Computed values

Formula, Space group, measured, Theory, Result
LaCo2Cu3, P6/mmm, -, DFT-r2SCAN, net magnetic moment 0.00 μB/atom
CuIr6Ta7(001) surface, P4/mmm, -, DFT-r2SCAN, surface energy 2.35 J/m2
P3Ru2Ti, Pnma, -, r²SCAN+rVV10, formation energy -0.83 eV/atom
Ag3Bi2Sn5, Cmmm, -, r²SCAN+rVV10, formation energy 0.07 eV/atom
CoIrO3, P-1, -, r²SCAN+U, largest atomic moment 2.53 μB; magnetisation 0.00 T; lead of parallel spins over the best other order -14 meV per magnetic atom
F8RuZr, P21/c, -, r²SCAN+rVV10, formation energy -2.96 eV/atom
defect chalcopyrite CdGa2Te4, I-4, volume 31.32 Å³/atom (diffraction), DFT-r2SCAN, volume 32.8 Å³/atom
zirconia, C2/m, "ZrO2 (monoclinic, P21/c): formation enthalpy -1100 kJ/mol (298 K)", DFT-r2SCAN, formation energy -3.58 eV/atom
CuGe2O5, Pmma, -, DFT-r2SCAN, volume 9.8 Å³/atom
V8O9, R-3c, -, r²SCAN+U, largest atomic moment 2.01 μB; magnetisation 0.00 T; lead of parallel spins over the best other order -235 meV per magnetic atom
Cr2H5Mn3(110) surface, I4/mmm, -, DFT-r2SCAN, work function 4.21 eV
BCuS2(110) surface, Pmc21, -, DFT-r2SCAN, surface energy 0.24 J/m2